[DFT (PBEsol)] wurtzite cadmium monosulfide, at 4 GPa (remark: without LO-TO splitting): highest zone-center phonon = 322 cm⁻¹; vs lab value: CdS (F-43m): highest zone-centre phonon = 246 cm⁻¹ (film, 4.1 nm, 100 K, in situ resonant Raman)
[DFT (PBEsol)] TiTaC2 in #123: phonon-limited resistivity at 300 K = 13.6 μΩ cm
[r2SCAN meta-GGA] Cs2HgO2 in #139: volume = 28.6 Å³ per atom; vs lab value: volume = 27.46 Å³/atom (diffraction)
[r2SCAN meta-GGA] AuPdIn in #216: density of states within about 0.2 eV of the Fermi level = 0.409 states/eV per atom, mean Fermi velocity = 10.18 10⁵ m/s, Drude plasma energy (mean over directions) = 7.647 eV, resistivity times mean free path, ρλ (mean over directions) = 8.890 10⁻¹⁶ Ω m²
[DFT-LDA] ZrNbCN in #156, with the lattice vectors of VNbCN: density of states within about 0.2 eV of the Fermi level = 0.205 states/eV per atom, mean Fermi velocity = 5.569 10⁵ m/s
[DFT (PBEsol)] PtCu2 in #164: density of states within about 0.2 eV of the Fermi level = 0.350 states/eV per atom, mean Fermi velocity = 8.415 10⁵ m/s, Drude plasma energy (mean over directions) = 7.242 eV, Drude plasma energy (in the basal plane) = 7.672 eV, Drude plasma energy (along c) = 6.295 eV, resistivity times mean free path, ρλ (mean over directions) = 8.082 10⁻¹⁶ Ω m²
[rev-vdW-DF2] antifluorite sodium monoxide, at 5 GPa: calculated band gap = 2.32 eV
[DFT (PBE)] Nb2MoB6 in #166: bulk modulus = 290 GPa
[PET-OMAD-S (machine-learned potential)] Ta4As3P in #5: volume = 16.7 Å³ per atom
[DFT (PBEsol)] zinc-blende boron monophosphide, at 20 GPa (remark: without LO-TO splitting): highest zone-center phonon = 893 cm⁻¹; vs lab value: BP (zinc blende, F-43m) at ambient pressure: highest zone-centre phonon = 794 cm⁻¹ (300 K, Raman scattering)
[PET-OMat-S (machine-learned potential)] ScYAl2N4 in #160: volume = 10.8 Å³ per atom
[DFT (PBEsol)] AlB2-type niobium diboride: resistivity times mean free path, ρλ (in the basal plane) = 6.080 10⁻¹⁶ Ω m², resistivity times mean free path, ρλ (along c) = 5.886 10⁻¹⁶ Ω m²
[SevenNet-0 (machine-learned potential)] HfVGe2 in #123 (remark: not the ground state): lowest optical phonon at the zone centre (negative if imaginary) = -90.42 cm⁻¹
[DFT (PBE)] cubic zinc monosulfide: volume = 20.2 Å³ per atom; vs lab value: volume = 19.09 Å³/atom (diffraction)
[r2SCAN meta-GGA] D022 NbAl3 in I4/mmm: density of states within about 0.4 eV of the Fermi level = 0.127 states/eV per atom
[DFT (PBEsol)] GaAl2SbP2 in P3m1: shear modulus (Hill average) = 36.87 GPa, Young's modulus (Hill average) = 93.95 GPa, elastic constant C11 = 121.2 GPa, elastic constant C12 = 45.21 GPa, elastic constant C13 = 37.16 GPa, elastic constant C33 = 142.8 GPa
[DFT (PBE)] MgBe7 in P-6m2: highest zone-centre vibration of the computed cell = 605.2 cm⁻¹
[MACE-MPA-0 (machine-learned potential)] In2PAs in #166: volume = 22.2 Å³ per atom
[PET-OMAD-S (machine-learned potential)] Heusler ScPd2In in Fm-3m: shear modulus (Hill average) = 37.77 GPa, Young's modulus (Hill average) = 103.0 GPa, elastic constant C11 = 147.7 GPa, elastic constant C12 = 114.3 GPa, elastic constant C44 = 64.60 GPa, Poisson's ratio (Hill average) = 0.363
[r2SCAN meta-GGA] white tin (elemental tin), +4.5% biaxial strain in (001), no Poisson relaxation (remark: without LO-TO splitting): highest zone-center phonon = 90 cm⁻¹; vs lab value: unstrained Sn (β-Sn, I41/amd): highest zone-centre phonon = 132.5 cm⁻¹ (Γ5 mode, neutron scattering)
[PET-OMat-S (machine-learned potential)] cubic lanthanum dihydride: shear modulus (Hill average) = 31.36 GPa, Young's modulus (Hill average) = 80.42 GPa, elastic constant C11 = 84.44 GPa, elastic constant C12 = 50.15 GPa, elastic constant C44 = 46.94 GPa, Poisson's ratio (Hill average) = 0.282
[DFT (PBEsol)] Heusler YAu2In in Fm-3m: density = 12.18 g/cm³, mean distance to the nearest neighbour = 2.980 Å, lattice constant a = 6.882 Å, mean distance from the Au site to its 8 nearest neighbours = 2.980 Å; vs lab value: a = 6.905 Å (diffraction)
[DFT (PBEsol)] Sc2GaN3 in #164: volume = 10.6 Å³ per atom
[DFT (PBE)] cubic dimagnesium stannide, at 1 GPa (remark: doubtful): density of states within about 0.2 eV of the Fermi level = 0.075 states/eV per atom
[r2SCAN meta-GGA] AgCuSn2 in P3m1: calculated band gap = 0.00 eV
[DFT (PBEsol)] Pt3Au in #221: transverse speed of sound in a polycrystal = 1.741 km/s, elastic Debye temperature = 235.1 K
[r2SCAN meta-GGA] AlMo3 in P4/mmm: volume = 15.4 Å³ per atom
[PET-OMAD-S (machine-learned potential)] W2IrPt in #25: lowest optical phonon at the zone centre (negative if imaginary) = 89.33 cm⁻¹
[r2SCAN meta-GGA] ZrNbC2 in #123, 1:1 superlattice: resistivity from phonons at 300 K (in the basal plane) = 31.36 μΩ cm, resistivity from phonons at 300 K (along c) = 19.96 μΩ cm, electron-phonon coupling constant λ = 0.805, electrons' mean free path at 300 K = 4.516 nm; vs lab value: Zr0.5Nb0.5C (alloy, Fm-3m): resistivity = 68 μΩ cm (before irradiation)
[DFT-LDA] BaHg in #166: density of states within about 0.4 eV of the Fermi level = 0.721 states/eV per atom
[DFT (PBEsol)] HfSTe in #216: volume = 26.7 Å³ per atom
[DFT (PBEsol)] shandite Ni3Sn2S2: phonon-limited resistivity at 300 K = 42.7 μΩ cm; vs lab value: resistivity = 40 μΩ cm (polycrystal, 98% dense, 300 K, Linseis LSR3-800)